DFT results

At the DFT (r2SCAN) level, magnesium sulfide (Cmc2₁, no. 36) shows a volume per atom of 23 Å^3/atom. Experimentally, MgS (Fm-3m) has a volume of 17.61 Å³/atom (diffraction).
According to r2SCAN+rVV10, Mn substituting for Co (Mn_Co) in BaCo₂F₆ (P3̄1m, no. 162) (1 in every 6 substituted) has a total magnetic moment per cell of 20 Bohr magnetons and a largest atomic spin magnetic moment of 4.421 Bohr magnetons.
At the DFT (LDA) level, P substituting for Se (P_Se) (site 1 of 3) in ordered Sc₂S₀.₅Se₂.₅ (C2/m, no. 12) (1 in every 15 substituted) shows a density of states N(E) averaged over approximately E_F ± 0.4 eV of 0.225 states/eV per atom.
At the r2SCAN+D3(BJ) level, Sb substituting for Mg (Sb_Mg) in Rb₃MgH₅ (I4/mcm, no. 140) (1 in every 4 substituted) shows a total magnetic moment per cell of 1 Bohr magnetons and a largest atomic spin magnetic moment of 0.241 Bohr magnetons.
According to vdW-DF3-opt2, a neutral missing Sc atom (v_Sc) (site 2 of 2) in Sc₃Pd₁₂Sb (P4/mmm, no. 123) (32 atoms per supercell, pure elements as reference) (remark: doubtful: it includes the strain energy of another functional's geometry) has an E_form of 5.2 eV.
At the hybrid DFT (HSE06) level, Cl substituting for Se (next to 1 In and 3 Sn) in In3Sn3Se8 (R-3m) (1 in 16) shows a substitution energy of -1.5 eV.
According to DFT (r2SCAN), the Sc₃Se₂S(001) surface (Immm, no. 71) (slab thickness = 5.7 Å) has a work function φ of 3.1 eV.
According to DFT (LDA), MoW₅S₃Te₉ (Cm, no. 8) (far configuration) has a theoretical gap between the highest occupied and lowest unoccupied levels of 0.000 eV.